BaRu2BP (space group I4mm)
functional: PET-OMAD-S (machine-learned potential)
shear modulus (Hill average): 52.38 GPa
Young's modulus (Hill average): 131.4 GPa
elastic constant C11: 204.7 GPa
elastic constant C12: 68.35 GPa
elastic constant C13: 43.97 GPa
elastic constant C33: 118.5 GPa

YInS2 (space group R3m)
functional: r²SCAN
shear modulus (Hill average): 18.88 GPa
Young's modulus (Hill average): 48.51 GPa
elastic constant C11: 76.28 GPa
elastic constant C12: 24.38 GPa
elastic constant C13: 18.06 GPa
elastic constant C33: 66.72 GPa

Mo2VZr3Ge4 (space group Amm2)
functional: PET-OMat-S (machine-learned potential)
shear modulus (Hill average): 85.61 GPa
Young's modulus (Hill average): 216.1 GPa
highest zone-centre vibration of the computed cell: 295.5 cm⁻¹
energy of mixing from V2MoGe2 and Zr2MoGe2 in the P4/mbm structure: 25.50 meV/atom
Poisson's ratio (Hill average): 0.262
longitudinal speed of sound in a polycrystal: 5.845 km/s

W (wolfram) (space group Im-3m)
functional: PET-MAD-S 1.6 (machine-learned potential)
shear modulus (Hill average): 125.8 GPa
Young's modulus (Hill average): 319.9 GPa
elastic constant C11: 410.2 GPa
elastic constant C12: 145.5 GPa
elastic constant C44: 121.5 GPa
Poisson's ratio (Hill average): 0.272
measured: shear modulus 153 GPa (bcc), Young's modulus 410 GPa (bcc), C11 522.4 GPa (single crystal, 300 K), C12 198 GPa (bcc, single crystal, 298 K), C44 152.7 GPa (single crystal, 293 K, ultrasonic), Poisson's ratio 0.28 (polycrystal, 295 K)

rocksalt plutonium selenide
functional: MACE-MPA-0 (machine-learned potential)
shear modulus (Hill average): 39.05 GPa
Young's modulus (Hill average): 97.27 GPa
elastic constant C11: 173.1 GPa
elastic constant C12: 8.97 GPa
elastic constant C44: 22.54 GPa
Poisson's ratio (Hill average): 0.245

AsNbO4 (space group P-1)
functional: SevenNet-0+D3(BJ) (machine-learned potential)
shear modulus (Hill average): 28.28 GPa
Young's modulus (Hill average): 70.26 GPa
Poisson's ratio (Hill average): 0.242

GaCoMnNb (space group F-43m)
functional: MACE-MPA-0 (machine-learned potential)
shear modulus (Hill average): 82.66 GPa
Young's modulus (Hill average): 214.2 GPa
elastic constant C11: 235.4 GPa
elastic constant C12: 144.6 GPa
elastic constant C44: 123.4 GPa
Poisson's ratio (Hill average): 0.296

Sn2ZnBeAs4 (space group I-42m)
functional: PBEsol
shear modulus (Hill average): 36.60 GPa
Young's modulus (Hill average): 92.40 GPa
elastic constant C11: 100.7 GPa
elastic constant C12: 47.24 GPa
elastic constant C13: 48.27 GPa
elastic constant C33: 93.83 GPa

SrSiO3 (strontium metasilicate) (space group Pna2_1)
functional: PBEsol
shear modulus (Hill average): 22.61 GPa
Young's modulus (Hill average): 60.29 GPa
Poisson's ratio (Hill average): 0.334
longitudinal speed of sound in a polycrystal: 5.310 km/s
transverse speed of sound in a polycrystal: 2.654 km/s

CuSr2Sb (space group I4/mmm)
functional: r²SCAN
shear modulus (Hill average): 22.95 GPa
Young's modulus (Hill average): 57.05 GPa
elastic constant C11: 66.64 GPa
elastic constant C12: 28.29 GPa
elastic constant C13: 16.69 GPa
elastic constant C33: 76.52 GPa

MnTi6P2 (space group P-62m)
functional: PET-OMat-S (machine-learned potential)
shear modulus (Hill average): 70.48 GPa
Young's modulus (Hill average): 182.3 GPa
elastic constant C11: 239.9 GPa
elastic constant C12: 95.74 GPa
elastic constant C13: 115.2 GPa
elastic constant C33: 191.9 GPa

KFrCl2 (space group R-3m)
functional: PET-MAD-S 1.6+D3(BJ) (machine-learned potential)
shear modulus (Hill average): 7.49 GPa
Young's modulus (Hill average): 19.29 GPa
elastic constant C11: 23.68 GPa
elastic constant C12: 8.05 GPa
elastic constant C13: 12.11 GPa
elastic constant C33: 25.76 GPa

ordered PbSe0.8Te0.2 (space group Immm)
functional: PET-OMat-S (machine-learned potential)
shear modulus (Hill average): 20.86 GPa
Young's modulus (Hill average): 53.81 GPa
Poisson's ratio (Hill average): 0.290
longitudinal speed of sound in a polycrystal: 2.987 km/s
transverse speed of sound in a polycrystal: 1.625 km/s
elastic Debye temperature: 171.6 K

Ca2ZnNSb (space group P21/m)
functional: MACE-MPA-0 (machine-learned potential)
shear modulus (Hill average): 24.83 GPa
Young's modulus (Hill average): 64.12 GPa
highest zone-centre vibration of the computed cell: 556.6 cm⁻¹
Poisson's ratio (Hill average): 0.291
longitudinal speed of sound in a polycrystal: 4.449 km/s
transverse speed of sound in a polycrystal: 2.414 km/s

BeMgGe2P4 (space group I-4)
functional: PBEsol
shear modulus (Hill average): 42.60 GPa
Young's modulus (Hill average): 108.1 GPa
elastic constant C11: 115.4 GPa
elastic constant C12: 57.22 GPa
elastic constant C13: 58.63 GPa
elastic constant C33: 122.0 GPa

BaSeP2O8 (space group C2/m)
functional: PBEsol
shear modulus (Hill average): 36.96 GPa
Young's modulus (Hill average): 92.76 GPa
Poisson's ratio (Hill average): 0.255
longitudinal speed of sound in a polycrystal: 5.266 km/s
transverse speed of sound in a polycrystal: 3.020 km/s
elastic Debye temperature: 415.7 K